Y<sub>2</sub>NbRu<sub>2</sub> (Fdd2, no. 43) | linear response in r²SCAN | electron-phonon coupling λ 0.89
Zr<sub>6</sub>NbN<sub>8</sub> (Fm-3m, no. 225) | linear response in r²SCAN | electron-phonon coupling λ 0.81
AcZn<sub>2</sub> (Imma, no. 74) | linear response in r²SCAN | electron-phonon coupling λ 1.14
CrRu<sub>5</sub>B<sub>12</sub> (P-62m, no. 189), spin-orbit: if heavy | linear response in r²SCAN | electron-phonon coupling λ 0.21
NiBe<sub>3</sub>Al<sub>2</sub> (P6<sub>3</sub>/mmc, no. 194) | linear response in r²SCAN | electron-phonon coupling λ 0.25
Ni<sub>3</sub>InN (Pm-3m, no. 221), spin-orbit: if heavy | linear response in r²SCAN | electron-phonon coupling λ 0.25
ReB2-type RuB<sub>2</sub> (P6<sub>3</sub>/mmc, no. 194), spin-orbit: if heavy | linear response in r²SCAN | electron-phonon coupling λ 0.57; vs experiment: RuB2 (Pmmn): electron–phonon coupling constant = 0.45 (polycrystal, by McMillan's formula, McMillan formula)
Sc2Hf4C7 (I4/mmm) | linear response in r²SCAN | electron-phonon coupling λ 0.37